Calculated properties

With r2SCAN+D3(BJ), we obtain for rhombohedral PtSSe (R-3m) (remark: without LO-TO splitting) an ω_max(Γ) of 336 cm-1.
With DFT (r2SCAN), we obtain for orthorhombic Pt3CdO6 (Cmmm) (remark: without LO-TO splitting) an ω_max(Γ) of 690 cm-1.
Calculations on trigonal Al3PSb2 (P3m1) (using the Ga3PSb2 cell parameters) with DFT (PBEsol) (remark: without LO-TO splitting) yield an ω_max(Γ) of 422 cm-1.
With DFT (PBEsol), we obtain for SrY2P (R-3m) (remark: without LO-TO splitting) an ω_max(Γ) of 316 cm-1.
Calculations on cubic MgZr3N (Pm-3m) with DFT (r2SCAN) (remark: without LO-TO splitting) yield an ω_max(Γ) of 519 cm-1.
With MACE-MPA-0 (machine-learned potential), we obtain for tetragonal K2CsNbO4 (I-4) (remark: without LO-TO splitting) an ω_max(Γ) of 748 cm-1.
With DFT (PBEsol), we obtain for monoclinic Au2HgCl2Br2 (C2) (using the Ag2HgCl2Br2 cell parameters) (remark: without LO-TO splitting) an ω_max(Γ) of 318 cm-1.
With DFT (LDA), we obtain for kullerudite (NiSe2) (remark: without LO-TO splitting) an ω_max(Γ) of 230 cm-1.
With DFT (r2SCAN), we obtain for trigonal CuPd2In3 (P-3m1) (remark: without LO-TO splitting) an ω_max(Γ) of 157 cm-1.
Calculations on AuAgCl6 (R-3) (-0.5% biaxial strain in the (0001) plane) with DFT (PBEsol) (remark: without LO-TO splitting) yield an ω_max(Γ) of 308 cm-1.
Calculations on Ga5PAsSb3 (Imm2) with DFT (PBEsol) (remark: without LO-TO splitting) yield an ω_max(Γ) of 318 cm-1.
With DFT (r2SCAN), we obtain for orthorhombic CsNO3 (Pmmn) (remark: without LO-TO splitting) an ω_max(Γ) of 1410 cm-1.
With DFT (r2SCAN), we obtain for tetragonal CoNi5 (P4/mmm) (remark: without LO-TO splitting) an ω_max(Γ) of 296 cm-1.
With DFT (PBEsol), we obtain for hexagonal SiSn (P63mc) (-2% (0001) biaxial strain) (remark: without LO-TO splitting) an ω_max(Γ) of 357 cm-1.
Calculations on monoclinic CoPt3 (C2/m) ((001)-plane biaxial strain: +3.6%, cell clamped out of plane) with DFT (PBEsol) (remark: without LO-TO splitting) yield an ω_max(Γ) of 180 cm-1.
Calculations on SrBeSbH (P3m1) with PET-OMAD-S (machine-learned potential) (remark: without LO-TO splitting) yield an ω_max(Γ) of 1451 cm-1.
Calculations on rhombohedral Al7As2Sb5 (R3m) with MACE-MPA-0+D3(BJ) (machine-learned potential) (remark: without LO-TO splitting) yield an ω_max(Γ) of 339 cm-1.
Calculations on hexagonal ZnO (P63mc) (+0.5% (11-20) biaxial strain) with hybrid DFT (HSE06) (remark: without LO-TO splitting) yield an ω_max(Γ) of 576 cm-1.
Experiment gives MgS (Fm-3m) a highest zone-centre phonon of 240 cm⁻¹ (infrared spectroscopy). Calculations on rhombohedral MgS (R3m) with SG4 (remark: without LO-TO splitting) yield an ω_max(Γ) of 371 cm-1.
With hybrid DFT (HSE06), we obtain for orthorhombic CuVO3 (Cmcm) (remark: without LO-TO splitting) an ω_max(Γ) of 1042 cm-1.
Calculations on monoclinic Sr2Ga2Al2TeS7 (Cm) (uniaxial strain ∥ [100]: -2.4%) with DFT (PBEsol) (remark: without LO-TO splitting) yield an ω_max(Γ) of 460 cm-1.
In experiments on CaSi2 (layered Zintl phase, R-3m), the highest zone-centre phonon is 415 cm⁻¹ (powder, Raman spectroscopy). Calculations on EuGe2-type CaSi2 with DFT (PBEsol) (remark: without LO-TO splitting) yield an ω_max(Γ) of 434 cm-1.
Calculations on Al5As2Sb3 (Imm2) with DFT (r2SCAN) (remark: without LO-TO splitting) yield an ω_max(Γ) of 349 cm-1.
With WC, we obtain for HgCu4 (I4/m) (remark: without LO-TO splitting) an ω_max(Γ) of 218 cm-1.